Calculated properties

Q: What does HSE give for Al₆InSb₃As₄ in C2/m, no. 12 (external pressure of 8 GPa)?
A: The volume is 19 Å³ per atom.

Q: What does HSEsol+SOC give for InCu₂Pt in I4̄m2, no. 119?
A: The volume is 14 Å³ per atom.

Task: estimate the GGA-PBEsol result for PdCo₄Pt in P2/m, no. 10.
Answer: volume 12 Å³ per atom

Task: estimate the r²SCAN result for Ga₃Pd₂Sc₃Si in P6̄2m, no. 189.
Answer: volume 17 Å³ per atom

Q: What does GGA-PBEsol give for AlGa₂PAs₂ in I4̄m2, no. 119?
A: The volume is 22 Å³ per atom.

Task: estimate the MACE-MPA-0 (machine-learned potential) result for Co2Pt2NiAl in P4mm.
Answer: volume 13 Å³ per atom

Q: What does GGA-PBEsol give for CdScInO4 in Imma?
A: The volume is 13 Å³ per atom.

Task: estimate the GFN1-xTB (tight binding) result for TiS2 in Pbcn.
Answer: volume 18 Å³ per atom
In experiments on TiS2 (C2/m), the volume is 39.12 Å³/atom (diffraction).

Q: What does GGA-PBEsol give for CuFr₅O₂Te in P4/mmm, no. 123 (-2% (110) biaxial strain)?
A: The volume is 38 Å³ per atom.

Task: estimate the rev-vdW-DF2 result for MgPt2In in P4/mmm.
Answer: volume 17 Å³ per atom

Q: What does GGA-PBEsol give for Co2PtNiAlSi in I212121 (-0.5% biaxial strain in the (100) plane)?
A: The volume is 13 Å³ per atom.

Q: What does LDA give for Cr8Al3B in P422?
A: The volume is 11 Å³ per atom.

Task: estimate the r²SCAN result for alpha-Si₃N₄ in P31c, no. 159.
Answer: volume 10 Å³ per atom
When it is measured, the volume is 10.49 Å³/atom (diffraction).

Q: What does LDA give for Hg2Be4S3Se3 in P3m1?
A: The volume is 18 Å³ per atom.

Q: What does PET-OMat-S (machine-learned potential) give for ordered Ta₀.₅Nb₀.₅P in Pmm2, no. 25 (-1.5% (010) biaxial strain)?
A: The volume is 16 Å³ per atom.

Task: estimate the GGA-PBEsol result for BaAgPO4 in I-4.
Answer: volume 19 Å³ per atom

Q: What does GGA-PBEsol give for GeSiCSn in P3m1 (at 10 GPa)?
A: The volume is 17 Å³ per atom.

Q: What does MACE-MPA-0 (machine-learned potential) give for ZnPdRhMg in F4̄3m, no. 216?
A: The volume is 15 Å³ per atom.

Task: estimate the SevenNet-l3i5 (machine-learned potential) result for SnGa in C2/m, no. 12 (remark: doubtful).
Answer: volume 24 Å³ per atom

Q: What does LDA give for RbClF in I4/mmm?
A: The volume is 23 Å³ per atom.

Q: What does HISS+SOC give for HfSb₂ in P4/nmm, no. 129?
A: The volume is 24 Å³ per atom.
When HfSb2 (Pnnm) is measured, the volume is 24.00 Å³/atom (diffraction).

Q: What does HSE give for AgInSb2 in Pmm2 (remark: doubtful: it relaxed to a cell whose proportions differ from the given one's by over 8%)?
A: The volume is 24 Å³ per atom.

Q: What does PET-OMAD-S (machine-learned potential) give for Ir3Si in I4/mcm?
A: The volume is 14 Å³ per atom.

Task: estimate the LDA result for Al₃PtNb₂ in P6₃/mmc, no. 194.
Answer: volume 15 Å³ per atom

Task: estimate the MACE-MPA-0 (machine-learned potential) result for Ag3AsS2Te2 in C2.
Answer: volume 27 Å³ per atom

Task: estimate the HSE result for InPt₆Sc in P4/mmm, no. 123.
Answer: volume 16 Å³ per atom

Task: estimate the GGA-PBEsol result for RuNi2Cu in P-6m2 (-2.25% uniaxial strain along [1-100]).
Answer: volume 11 Å³ per atom

Q: What does LDA give for TiGe in P6̄m2, no. 187?
A: The volume is 20 Å³ per atom.

Q: What does HSE give for ordered HfTe₀.₇₅Se₀.₂₅ in C2, no. 5?
A: The volume is 22 Å³ per atom.

Q: What does MACE-MPA-0 (machine-learned potential) give for Cu3Si in Pmmm?
A: The volume is 12 Å³ per atom.

Task: estimate the r²SCAN result for Cd₆Te₅Se in P31m, no. 157.
Answer: volume 34 Å³ per atom

Task: estimate the GGA-PBEsol result for RhInNa₂Cl₆ in R3, no. 146.
Answer: volume 25 Å³ per atom